Simulation summary

Calculations on ZnGdCsS3 (Cmcm) with HSE06 yield a calculated minimum vertical gap between the valence and conduction bands of 3.69 eV. When ZnGdCsS3 (Cmcm) is measured, the band gap is 3.7 eV.
With GW (G₀W₀@r2SCAN), we obtain for ordered MoSe1.5S0.5 (P-6m2) a calculated minimum vertical gap between the valence and conduction bands of 0.93 eV, a renormalisation factor Z at the valence-band maximum of 0.74, a quasiparticle weight at the conduction band minimum of 0.73, a calculated E_g^SOC of 0.77 eV and a calculated min. direct gap (incl. SOC) of 0.87 eV.
Calculations on Cd2RuF8 (C2/m) with HSE06 yield a calculated minimum vertical gap between the valence and conduction bands of 2.59 eV.
Calculations on PuAgNaS3 (P21/m) with HSE06 yield a calculated minimum vertical gap between the valence and conduction bands of 1.24 eV.
With HSE06, we obtain for ZrCe3Tl3Se8 (R-3m) a calculated minimum vertical gap between the valence and conduction bands of 1.44 eV.
Calculations on ordered Mg0.75Cd0.25Se (P-43m) with HSE06 yield a calculated minimum vertical gap between the valence and conduction bands of 3.03 eV, a calculated E_g^SOC of 2.90 eV and a calculated min. direct gap (incl. SOC) of 2.90 eV.
Calculations on C18H34B2FeN2 (P-1) with HSE06 yield a calculated minimum vertical gap between the valence and conduction bands of 4.81 eV and a calculated E_g^SOC of 4.78 eV.
Calculations on CdPbLi2F8 (Cmmm) with HSE06 yield a calculated minimum vertical gap between the valence and conduction bands of 4.57 eV, a calculated E_g^SOC of 3.98 eV and a calculated min. direct gap (incl. SOC) of 4.60 eV.
With HSE06, we obtain for Tl2BaC2O6 (R-3m) a calculated minimum vertical gap between the valence and conduction bands of 4.57 eV, a calculated E_g^SOC of 4.35 eV and a calculated min. direct gap (incl. SOC) of 4.35 eV.
Calculations on C5H8Cu2N4 (Pna21) with HSE06 yield a calculated minimum vertical gap between the valence and conduction bands of 3.89 eV and a calculated E_g^SOC of 3.71 eV.
With HSE06, we obtain for BaGa2O(BO3)2 (R32) a calculated minimum vertical gap between the valence and conduction bands of 5.77 eV and a calculated E_g^SOC of 5.72 eV.
With HSE06, we obtain for MnMg2YH8 (P-3m1) a calculated minimum vertical gap between the valence and conduction bands of 2.71 eV and a calculated E_g^SOC of 2.18 eV.